Calculated properties

The (100) surface plane of BaPt$_4$In$_6$ (I-42m, No. 121) (film thickness 10.6 Å) was studied in r2SCAN+D3(BJ)-ATM (remark: doubtful: it includes the strain energy of another functional's geometry), where its surface energy equals 1.5 J m-2.
Ge replacing vanadium ($\mathrm{Ge_{V}}$) in L12 VPt$_3$ (1 in every 8 substituted) was studied in DFT-r2SCAN, where its density of states within about 0.4 eV of the Fermi energy equals 0.831 states/eV per atom, its degree of spin polarisation around E$_F$ equals 56.86 % and its maximum local spin moment equals 1.794 Bohr magnetons.
Within MS0, the (110) surface plane of SrCaAuAg (F-43m, No. 216) (film thickness 7.9 Å) (remark: doubtful: it includes the strain energy of another functional's geometry) is found to have a surface energy of 0.6 J m-2.
Within TM, P substituting for As (next to 4 In) in In4Ga3As3Sb4 (P1) (1 in 6) (remark: doubtful: the k-points may have missed a band edge, or a crossing of bands) is found to have a computed energy of the lowest unoccupied state relative to the highest occupied state of 0.027 eV.
Within DFT-PBEsol, CoPtNi$_5$ (R3m, No. 160) is found to have a computed bandgap energy of 0.0 eV.
A two-dimensional (2D) nanosheet of platinum(IV) selenide (PtSe$_2$) (R-3m, No. 166) (1 layer thick) was studied in DFT (LDA), where its computed bandgap energy equals 1.3 eV. In the lab, PtSe2 (1T, P-3m1) shows a band gap of 1.79 eV (monolayer, scanning tunneling spectroscopy).
Within PET-OMat-S (machine-learned potential), the (010) surface plane of V$_5$Co (Cmmm, No. 65) (film thickness 6.1 Å) is found to have a surface energy of 2.9 J m-2.
VMo$_2$NbS$_8$ (Cm, No. 8) was studied in HSE06+D3(BJ), where its density of states within about 0.4 eV of the Fermi energy equals 0.340 states/eV per atom.
ZrPd5In4 (P4/mmm) was studied in DFT-PBEsol, where its density of states within about 0.2 eV of the Fermi energy equals 0.415 states/eV per atom.
Within DFT (LDA), the (010) surface plane of K$_2$PbSSe (P2$_1$/m, No. 11) (film thickness 10.8 Å) (remark: doubtful: it includes the strain energy of another functional's geometry) is found to have a surface energy of 0.3 J m-2.
The (110) surface of Mg3PtPd2 (P4/mmm) (12.7 Å film) was studied in vdW-DF-cx, where its density of states within about 0.2 eV of the Fermi energy equals 0.406 states/eV per atom.
Within DFT-PBEsol, the (10-10) surface plane of Ti$_3$Co$_2$Cu (P-3m1, No. 164) (film thickness 14.5 Å) is found to have a computed bandgap energy of 0.0 eV.
Within DFT (LDA), In replacing Ga (InGa) (4-fold site) in Ca$_2$Ag$_4$ZnGa$_3$ (C222, No. 21) (1 in every 9 substituted) is found to have a density of states within about 0.4 eV of the Fermi energy of 0.469 states/eV per atom.
Within DFT-HSE06, ordered Mg$_{0.4}$Cd$_{0.6}$S$_{0.2}$Te$_{0.8}$ (R3m, No. 160) is found to have a volume per atom of 32 Å³ per atom.
Within DFT-r2SCAN, ordered Mg$_{0.5}$Zn$_{0.5}$Sc (P4mm, No. 99) is found to have a density of states within about 0.2 eV of the Fermi energy of 0.987 states/eV per atom and a mean carrier speed at the Fermi energy of 3.113 10⁵ m/s.
Within DFT-PBEsol, a neutral missing Sb atom (VSb) in Zr$_4$AlC$_2$Sb (P-6m2, No. 187) (32-atom supercell, elemental reference states) is found to have an E$_f$ of 2.1 eV.
In substituting for Ge in SrPdCuGe2 (I-4m2) (1 in 10) was studied in DFT-r2SCAN, where its density of states within about 0.4 eV of the Fermi energy equals 0.417 states/eV per atom.
Within SevenNet-0 (machine-learned potential), CaLaCo4P4 (P4/mmm) is found to have a minimum optical phonon frequency ω$_{min}$ at the Γ point (imaginary modes negative) of 60.88 cm⁻¹.
Within DFT-HSE06, neutral Ga on the As site (GaAs) (site 7 of 8) in ordered Ga$_{0.25}$Al$_{0.75}$As (P3m1, No. 156) (64-atom supercell) is found to have a computed widest band gap in the vicinity of the Fermi level of 0.581 eV and a computed energy of the lowest unoccupied state relative to the highest occupied state of 0.000 eV. Measurements on undoped Ga0.25Al0.75As (alloy, F-43m) find a band gap of 2.0 eV (300 K, indirect, Schottky barrier photoresponse).
Within PBEsol+DMFT, neutral Sb on the Se site (SbSe) in CrSbSe (P2$_1$3, No. 198) (24-atom supercell) is found to have a maximum long-time d-shell magnetic moment in the paramagnetic phase of 3.578 Bohr magnetons and a highest instantaneous on-site magnetic moment of the d electrons of 3.764 Bohr magnetons.
PtPd (P-6m2, No. 187) was studied in rev-vdW-DF2, where its density of states within about 0.4 eV of the Fermi energy equals 1.746 states/eV per atom.
Within DFT-HSE06, a neutral missing Co atom (VCo) in MgCoB (P4/nmm, No. 129) (24-atom supercell, elemental reference states) (remark: doubtful: it includes the strain energy of another functional's geometry) is found to have an E$_f$ of 2.7 eV.
Neutral Se on the Na site (SeNa) (site 1 of 4) in Na$_4$MgSi$_2$Se$_6$ (C2, No. 5) (26-atom supercell, elemental reference states) was studied in PET-OMat-S (machine-learned potential), where its E$_f$ equals 3.4 eV.
Ga replacing Mg (GaMg) (site 3 of 3) in ordered MgS$_{0.25}$Te$_{0.75}$ (Pmn2$_1$, No. 31) (1 in every 16 substituted) was studied in DFT-r2SCAN, where its computed widest band gap in the vicinity of the Fermi level equals 1.614 eV and its computed energy of the lowest unoccupied state relative to the highest occupied state equals 0.210 eV.
PdPt$_3$Ni$_6$ (Pm, No. 6) was studied in DFT-r2SCAN, where its formation energy equals -0.1 eV per atom.
Within BLYP, Mn replacing Ti (MnTi) in TiPdSi (Pnma, No. 62) (dopant: Mn, 25%) (remark: doubtful: the moment doesn't fit the electron count, so bands are partly filled on this k-mesh) is found to have a net μ$_{spin}$ per cell of 3.134 Bohr magnetons and a maximum local spin moment of 3.240 Bohr magnetons.
Ge replacing B (GeB) (site 1 of 2) in YAB (YAl$_3$B$_4$O$_{12}$) (1 in every 8 substituted) was studied in DFT-HSE06, where its computed widest band gap in the vicinity of the Fermi level equals 2.693 eV, its computed energy of the lowest unoccupied state relative to the highest occupied state equals 2.326 eV and its net μ$_{spin}$ per cell equals 1 Bohr magnetons. Measurements on undoped YAl3B4O12 (R32) find an optical gap of 7.5 eV (ultraviolet transmission cutoff).
Within DFT-PBEsol, Mn3Fe3Co (R3m) (remark: not the ground state) is found to have a density of states within about 0.2 eV of the Fermi energy of 1.502 states/eV per atom, a degree of spin polarisation around E$_F$ of -4.36 % and a maximum local spin moment of 0.790 Bohr magnetons.
Pt2PTe3 (P-3m1) was studied in DFT-HSE06, where its computed bandgap energy equals 0.0 eV.
Within MACE-MPA-0 (machine-learned potential), a neutral Ge vacancy (site 3 of 7) in SnGe7Se7Te (Pm) (32-atom cell, from the pure elements) (remark: doubtful: it includes the strain energy of another functional's geometry) is found to have an E$_f$ of 0.7 eV.
A (101)-oriented film of TaAl$_6$ (approximately 8 Å thick, {771} in cubic notation, with gallium replacing the outermost aluminum) was studied in DFT-HSE06, where its computed bandgap energy equals 0.0 eV.
Neutral La on the Rh site (LaRh) in LaRh$_2$Cu$_4$ (I4/mmm, No. 139) (28-atom supercell) was studied in HSE12, where its density of states within about 0.4 eV of the Fermi energy equals 0.433 states/eV per atom.